Crystal & Symmetry & Case & Functional & Remark & Result & measured \\
\hline
tantalum molybdenum silicide TaMoSi & P-62m & - & HSE06 & without LO-TO splitting & ω_max(Γ) 466 cm-1 & - \\
ZrTe2S6 & C2/m & - & PET-OMat-S+D3(BJ) (machine-learned potential) & - & Voigt–Reuss–Hill shear modulus 18.23 GPa; Hill-averaged Young's modulus 46.11 GPa; VRH Poisson's ratio 0.265 & - \\
PdAg5 & Cmmm & - & LDA (VWN) & - & near-Fermi-level density of states (DOS, window half-width ≈ 0.2 eV) 0.270 states/eV per atom & - \\
MgCd4S3Te2 & I-4m2 & - & PET-OMat-S (machine-learned potential) & without LO-TO splitting & ω_max(Γ) 294 cm-1 & - \\
SrSi4O9 & C2 & - & HSE06 & - & theoretical E_g 6.6 eV & - \\
B2 PdCu & - & - & CHGNet 0.3.0 (machine-learned potential) & - & cell volume per atom 14 Å^3/atom & volume 13.34 Å³/atom (diffraction) \\
B2 ZnMn & - & on the lattice of TaMn & vdW-DF & - & magnetization M 1.6 μB/atom & - \\
Ba3GeS2O3 & R3m & - & WC & doubtful: it includes the strain energy of another functional's geometry & E_form -2.1 eV per atom & - \\
ordered In0.25Ga0.5Al0.25Sb0.75As0.25 & Amm2 & - & HSE06 & - & theoretical E_g 0.6 eV & - \\
ordered AlSi0.25Ge0.75P & Cm & -2% biaxial strain in the (001) plane & PBEsol & without LO-TO splitting & ω_max(Γ) 452 cm-1 & - \\
RbBrF2 & R-3m & - & SevenNet-l3i5 (machine-learned potential) & doubtful: it relaxed to a cell whose proportions differ from the given one's by over 8% & E_form -1.8 eV per atom & - \\
ordered ScP0.25Sb0.75 & Cmmm & - & HSE06 & - & lowest zone-center optical phonon frequency (negative if imaginary) 79.70 cm-1 & - \\
ordered Ga0.75Al0.25As & R3m & on the lattice of Ga3AlP4 & PET-OMAD-S+D3(BJ) (machine-learned potential) & without LO-TO splitting & ω_max(Γ) 430 cm-1 & - \\
Ta-Ag-In compound TaAg2In & P4mm & - & PBEsol & - & E_form 0.1 eV per atom & - \\
Zr2AlIn & I4/mmm & - & PBEsol & - & bulk resistivity at room temperature 22 micro-ohm cm & - \\
mercury cadmium telluride Hg2CdTe3 & Imm2 & on the lattice of Hg2ZnTe3 & B1WC & - & theoretical E_g 0.5 eV & - \\
Tl3Ga3S3Te2Se & P31m & - & LDA & - & Voigt–Reuss–Hill shear modulus 13.22 GPa; Hill-averaged Young's modulus 34.28 GPa; C11 64.50 GPa; C12 20.87 GPa; C13 20.51 GPa; C33 26.39 GPa & - \\
ordered In0.2Ga0.8Sb & R3m & at 6 GPa & PBEsol & without LO-TO splitting & ω_max(Γ) 245 cm-1 & - \\
TiSi2-type titanium digermanide & - & - & r²SCAN+SOC & - & near-Fermi-level density of states (DOS, window half-width ≈ 0.2 eV) 0.333 states/eV per atom & - \\
Al2NP & Pmn21 & - & PET-OMAD-S (machine-learned potential) & - & E_form -0.8 eV per atom & - \\
strontium cadmium bismuth fluoride SrCdBiF & P4/nmm & - & r2SCAN & - & cell volume per atom 25 Å^3/atom & - \\
strontium zinc indium germanide SrZnInGe2 & Imm2 & - & rSCAN & - & cell volume per atom 23 Å^3/atom & - \\
Zn3Sn3SbP5 & Cm & - & r2SCAN & - & cell volume per atom 24 Å^3/atom & - \\
Na5PS & P4/mmm & - & PBEsol & - & cell volume per atom 22 Å^3/atom & - \\
gallium arsenate & Cmmm & - & RPA@r²SCAN & - & E_form -1.7 eV per atom & GaAsO4 (P3121): formation enthalpy -240.6 kcal/mol (298 K) \\
ordered SnS0.4Te0.6 & Cm & - & LDA & - & cell volume per atom 28 Å^3/atom & - \\
Ba3Ti2S7 & I4/mmm & - & revTPSS & doubtful: it includes the strain energy of another functional's geometry & E_form -1.8 eV per atom & - \\
indium gallium aluminum nitride InGaAlN3 & Cmc21 & - & PBEsol & - & effective mass of electrons 0.17 m0 & - \\
NaLiCdSnTe4 & I-4 & - & HSE06 & doubtful: the cell and its end members may not have kept one structure & energy of mixing ΔE_mix (reference states: Na2CdSnTe4 and Li2CdSnTe4, both in space group I-4) -1.323 meV atom⁻¹ & - \\
Zr3Ir2NiZnAl2 & Amm2 & on the lattice of Ti3Ir2NiZnAl2 & PBEsol & - & bulk resistivity at room temperature 66 micro-ohm cm & - \\
Nb-Pd compound Nb3Pd2 & I4/mmm & -3% biaxial strain in the (001) plane & AM05 & - & near-Fermi-level density of states (DOS, window half-width ≈ 0.2 eV) 0.740 states/eV per atom & - \\
tin dioxide & I4/m & - & LDA & doubtful: it includes the strain energy of another functional's geometry & E_form -1.9 eV per atom & SnO2 (cassiterite, P42/mnm): formation enthalpy -2.007 eV/atom (298.15 K) \\